Computed values

Formula, Space group, System, Functional, Remark, Result, observed
AuIn2Sb2, P-3m1, at 2 GPa, PBE, "doubtful: the cells may differ in a second way, such as a distortion that only some of them made, so their differences needn't come from the stated change", D(E) averaged from about 0.2 eV below to about 0.2 eV above EF 0.528 states/eV per atom, -
WMo3S8, Cm, uniaxially strained by +1.5% along [001], PBE+D3(BJ), -, ε(0) 13.0, -
MnFeNi2, P4/mmm, -3% isotropic strain within the (001) plane, PBEsol, -, average volume per atom 10.5 Å^3/atom, -
CuAlI3Br, Cm, under an applied pressure of 1 GPa, LDA, -, mh* (harmonic average over directions) 0.739 m0, -
1T-HfSe2, P-3m1, -, HSE06@PBE, -, calculated band gap 1.03 eV, band gap 1.1 eV
D022 TiAl3, I4/mmm, at 6 GPa, PBEsol, -, calculated band gap 0.00 eV, "TiAl3 (phase not stated) at ambient pressure: band gap 0 eV (metallic, no gap)"
HgCd7S6Te2, P3m1, +1% biaxial strain in the (0001) plane, PBE+D3(BJ), -, average volume per atom 27.3 Å^3/atom, -
zinc-blende GaN, F-43m, +2% biaxial strain in the (110) plane, GFN1-xTB (tight binding), -, "strain-induced change in total energy 6.244 meV per atom; average in-plane normal stress (+ tensile, − compressive) 3.753 GPa", -
MnIrGa2, P4/mmm, -1% uniaxial strain along [100], PET-OMat-S (machine-learned potential), -, strain-induced change in total energy 0.718 meV per atom; uniaxial stress σ (positive in tension) -1.694 GPa, -
Pb2SnSe2Te, P3m1, under an applied pressure of 1.5 GPa, vdW-DF2, -, average volume per atom 33.3 Å^3/atom, -
SnSSe, C2/m, uniaxially strained by +2% along [010], LDA, -, strain-induced change in total energy 2.773 meV per atom; uniaxial stress σ (positive in tension) 1.894 GPa, -
CdSnO2, P4mm, under an applied pressure of 1 GPa, LDA, -, "calculated direct gap Eg,dir 0.957 eV", -
Cu3Au-type Pd3Sn, -, uniaxially strained by +1% along [111], rev-vdW-DF2, -, lowest optical-branch frequency at the BZ center (negative for an imaginary mode) 103.2 cm⁻¹, -
MnHg2S3, I-4m2, +1% isotropic strain within the (100) plane, PET-OMat-S+D3(BJ) (machine-learned potential), -, average volume per atom 24.4 Å^3/atom, -
TaTiCN, R3m, -, SCAN, doubtful: it includes the strain energy of another functional's geometry, heat of formation -1.23 eV atom⁻¹, -
SnO, -, "2D slab, strained -1.6% along both in-plane axes", PBEsol, -, E_vac − E_VBM 5.42 eV, -